Simulation summary

wulfenite (PbMoO4) (I41/a) (on the r2SCAN structure) was studied in G₀W₀@r2SCAN, where its theoretical band gap equals 4.40 eV.

Bi₂CdS₄ (C2/m, No. 12) was studied in r²SCAN, where its theoretical band gap equals 1.71 eV.

spinel MnCr2S4 (Fd-3m) was studied in OFR2, where its theoretical band gap equals 0.55 eV.

Within vdW-DF3-opt2, cubic BaTiO3 (Pm-3m) is found to have a theoretical band gap of 1.80 eV. When it is measured, the band gap is 3.41 eV (thermal gap from high-temperature equilibrium conductivity (above 600 C), conductivity minimum vs PO2).

orthorhombic KCN (Pmmn, No. 59) was studied in r²SCAN, where its theoretical band gap equals 5.68 eV.

Ba₂GdInSe₅ (Cmc2₁, No. 36) (structure from r2SCAN with the rVV10 vdW correction) was studied in HSE, where its theoretical band gap equals 2.01 eV. In the lab, it shows a band gap of 2.24 eV (diffuse reflectance).

NaIn(TeO₃)₂ (Pbca, No. 61) was studied in revPBE+D3, where its theoretical band gap equals 3.01 eV.

NaInO₂ (R3̄m, No. 166) was studied in B3LYP, where its theoretical band gap equals 3.76 eV. In the lab, it shows a band gap of 3.9 eV (powder).

rutile SnO2 (P42/mnm) (on the r2SCAN structure) was studied in G₀W₀@r2SCAN, where its theoretical band gap equals 3.31 eV. In experiments on it, the band gap is 3.5 eV (n-type electrode).

Cs₂MgSn₃Se₈ (P2₁2₁2₁, No. 19) was studied in GGA-PBE, where its theoretical band gap equals 1.34 eV. Experimentally, it has a band gap of 1.92 eV (orthorhombic).

Within CAM-B3LYP, Bi₆Cu₃S₁₀I (Pnma, No. 62) (r2SCAN-optimized structure) is found to have a theoretical band gap of 3.83 eV.

AgAsSe₂ (R3̄m, No. 166) was studied in HSE06+D3, where its theoretical band gap equals 0.33 eV. Measurements on AgAsSe2 (rocksalt (B1), Fm-3m) find a band gap of 0.9 eV.

CaC2 (I4/mmm) was studied in HSE06+D3, where its theoretical band gap equals 2.49 eV.

spinel MnFe₂O₄ was studied in PBE0, where its theoretical band gap equals 2.37 eV. Measurements on MnFe2O4 (Fd-3m) find a band gap of 1.5 eV (nanostructure, 6 nm, diffuse reflectance).

Within r2SCANh, orthorhombic PrScO₃ (remark: 4f levels left out) is found to have a theoretical band gap of 5.83 eV. When it is measured, the band gap is 4.74 eV.

Within HSE, MoF₅ (C2/m, No. 12) (remark: it relaxed far from the starting structure) is found to have a theoretical band gap of 2.55 eV.

Within HSEsol, Er-211 (BaEr₂CuO₅) (remark: 4f levels left out) is found to have a theoretical band gap of 3.69 eV.

CdP₄ (P2₁/c, No. 14) (r2SCAN-optimized structure) was studied in G₀W₀@r2SCAN, where its theoretical band gap equals 1.11 eV. In the lab, it shows a band gap of 0.91 eV.

PbBiO2Cl (Cmcm) (on the r2SCAN structure) was studied in G₀W₀@PBE, where its theoretical band gap equals 3.26 eV. When it is measured, the optical gap is 2.45 eV (at an unstated temperature, by diffuse reflectance, on a powder).

Within HSEsol, PdSe (P4₂/mbc, No. 135) is found to have a theoretical band gap of 0.94 eV. As measured, PdSe (P42/m) has a band gap of 0.2 eV (thermal gap).

olivine-type Tm₂ZnS₄ was studied in r2SCAN+D4 (remark: 4f levels left out), where its theoretical band gap equals 2.76 eV. Experimentally, it has a band gap of 3.6 eV (olivine type).

PbCu₂O₂ (C2/c, No. 15) (r2SCAN-optimized structure) was studied in DD-r2SCANH with spin-orbit coupling, where its theoretical band gap equals 1.53 eV. Measurements on it find a band gap of 1.7 eV (powder, optical measurement).

Within AM05, witherite (BaCO₃) is found to have a theoretical band gap of 4.49 eV.

Within r2SCANh, Ba₂ZnWO₆ (Fm3̄m, No. 225) is found to have a theoretical band gap of 4.31 eV.